Simulation summary

Hf₄WSi₅ in R3̄m (6 GPa) was studied in PW91, where its electronic DOS in a window of about ±0.2 eV centered on the Fermi energy equals 0.295 states/eV per atom.

ordered MoSe₀.₅Te₁.₅ in P2₁/m was studied in PET-OMAD-S (machine-learned potential) (remark: doubtful: it includes the strain energy of another functional's geometry), where its formation enthalpy equals -0.34 eV/atom.

Na₂TaNbO₆ in P4/mmm was studied in RPBE (remark: doubtful), where its effective mass of electrons equals 0.42 mₑ.

Within PET-MAD-S 1.6 (machine-learned potential), InF3 in R-3c (at 10 GPa) is found to have a lowest optical phonon frequency at Γ (imaginary shown as negative) of 55.80 cm-1.

GaAl2BN4 in Cm was studied in PET-MAD-S 1.6+D3(BJ) (machine-learned potential), where its formation enthalpy equals -0.93 eV/atom.

hexagonal La2O3 in P-3m1 (+1% biaxial strain in the (0001) plane) was studied in PET-OMat-S (machine-learned potential), where its cell volume per atom equals 16.7 A^3/atom. As measured, unstrained La2O3 (Ia-3) has a volume of 18.62 Å³/atom (diffraction).

Within GGA-PBE, Rb2Mg2SbBi in P4mm (+2% uniaxial strain along [001], other dimensions held) is found to have a lowest optical phonon frequency at Γ (imaginary shown as negative) of 54.28 cm-1.

Sr₂LaNi₃O₇ in Pmm2 was studied in PBE+U, where its calculated gap between occupied and unoccupied bands at the sampled k-points (may overestimate the band gap, reported as 0 below 0.1 eV) equals 0.00 eV.